Calculated properties

Formula & Space group & System & Theory & Volume [Å³ per atom] & lab value \\
\hline
Ag2SbAlSe4 & Ama2 & - & r²SCAN & 27.7 & - \\
LuAu2 & P6/mmm & +2.4% uniaxial strain along [0001] & WC & 20.6 & - \\
C$_4$H$_6$N$_4$O$_3$S$_2$ & P-1, #2 & -1.5% (100) biaxial strain & r²SCAN+D4 & 10.4 & unstrained C4H6N4O3S2 (P-1): volume 10.81 Å³/atom (100 K, diffraction) \\
ZnTa$_2$O$_6$ (zinc tantalate) & C2, #5 & +1.2% (001) biaxial strain & GGA-PBEsol & 12.6 & unstrained ZnTa2O6 (Pbcn): volume 11.32 Å³/atom (diffraction) \\